Simulation summary

Compound, Symmetry, Case, experiment, Method, Remark, Result
HgMnTe2 (mercury manganese telluride), No. 8, -, -, PET-OMat-S+D3(BJ) (machine-learned potential), -, formation energy -0.07 eV per atom
GeZrN2, P4/mmm, -, -, PBEsol, -, elastic constant C13 108.9 GPa; elastic constant C33 369.3 GPa; elastic constant C44 46.72 GPa; Poisson's ratio (Hill average) 0.318; longitudinal speed of sound in a polycrystal 6.768 km/s; transverse speed of sound in a polycrystal 3.499 km/s
MgCdZn2O4 (magnesium cadmium zinc oxide), No. 38, -, -, PBEsol, -, hole mass (harmonic mean over directions) 0.482 m_e
NaO6ScSe2, No. 62, +4.5% [010]/[100] shear strain, "unstrained NaO6ScSe2 (Pnma): optical gap 5.5 eV (298 K, UV-vis diffuse reflectance)", mBJ, -, theoretical band gap 4.94 eV
CsVMo2O8 (cesium vanadium molybdenum oxide), No. 164, under 4 GPa, CsVMo2O8 (P-3m1) at ambient pressure: volume 18.45 Å³/atom (diffraction), PW91, -, volume 17.2 Å³ per atom
matlockite-type BaFI, -, "ε = -2.25% along [110], all other strain components zero", -, HSEsol, -, theoretical smallest direct gap 4.899 eV
B1 AgCl, -, "+2.4% (111) biaxial strain, out-of-plane dimension fixed", unstrained AgCl (Fm-3m): electron mass 0.43 m_e, GFN1-xTB (tight binding), -, electron effective mass 0.81 electron masses
ordered HgSe0.2Te0.8, No. 160, -, -, Stillinger-Weber (force field), -, shear modulus (Hill average) 15.06 GPa; Young's modulus (Hill average) 40.55 GPa; elastic constant C11 66.15 GPa; elastic constant C12 34.22 GPa; elastic constant C13 31.62 GPa; elastic constant C33 68.29 GPa
Cd3Mg3SSe5, P3m1, -, -, PBE, -, hole mass (harmonic mean over directions) 0.419 m_e; shear modulus (Hill average) 15.52 GPa; Young's modulus (Hill average) 41.87 GPa; elastic constant C11 68.15 GPa; elastic constant C12 38.06 GPa
Mn6ZnSn6 intermetallic, No. 191, -, -, PBE, -, largest spin moment on one atom 2.520 μB
CsCl-type RuTi, -, -, -, PBE, -, density of states within about 0.2 eV of the Fermi level 0.268 states/eV per atom; mean Fermi velocity 6.557 10⁵ m/s
In2GaAlAs4 (indium gallium aluminum arsenide), No. 115, lattice parameters set to In2GaAlSb4 values, -, PBEsol, without LO-TO splitting, highest zone-center phonon 282 cm⁻¹
wurtz-stannite Cu2MgSe4Si, -, -, -, PBEsol, -, electron effective mass 0.12 electron masses
Ga2Ge2Te5, No. 164, -, -, rev-vdW-DF2, -, volume 27.1 Å³ per atom
NaMnH3 (sodium manganese hydride), No. 221, -, -, SevenNet-0 (machine-learned potential), not the ground state, formation energy -0.09 eV per atom
Zn2Al5, C2/m, "+3% biaxial strain in the (001) plane, other dimensions held", -, PBE, -, "density of states within about 0.2 eV of the Fermi level 0.389 states/eV per atom; mean in-plane stress, positive in tension 4.281 GPa"
Sc2HfNbAg4 intermetallic, No. 25, -, -, PET-OMat-S (machine-learned potential), without LO-TO splitting, highest zone-center phonon 202 cm⁻¹
MoSeTe, P-6m2, -, -, LDA, -, bulk modulus 50 GPa
Ge2Se3Sn, No. 12, -, -, PBE0@PBE, doubtful: the gap is so narrow that the bands may be crossed or inverted, theoretical band gap 0.05 eV
CdZnNb2S7 (cadmium zinc niobium sulfide), No. 5, -, -, PBE, -, hole mass (harmonic mean over directions) 0.588 m_e
Mo2SSe2Te, No. 11, ε_biax = +2.4% in the (001) plane, -, r²SCAN+D3(BJ), -, "hole mass (harmonic mean over directions) 0.902 m_e; energy relative to the unstrained cell 14.74 meV/atom; mean in-plane stress, positive in tension 4.551 GPa"
ordered InTe0.5Se0.5, No. 160, -, -, PBE+D3, without LO-TO splitting, highest zone-center phonon 207 cm⁻¹
Cs2TiF6 (cesium titanium fluoride), No. 164, -, -, GW (G0W0 from PBE), -, theoretical band gap 8.83 eV
ZrTaTi2Si4 (zirconium tantalum titanium silicide), No. 25, -, -, PET-MAD-S 1.6 (machine-learned potential), -, lowest optical phonon at the zone centre (negative if imaginary) -53.59 cm⁻¹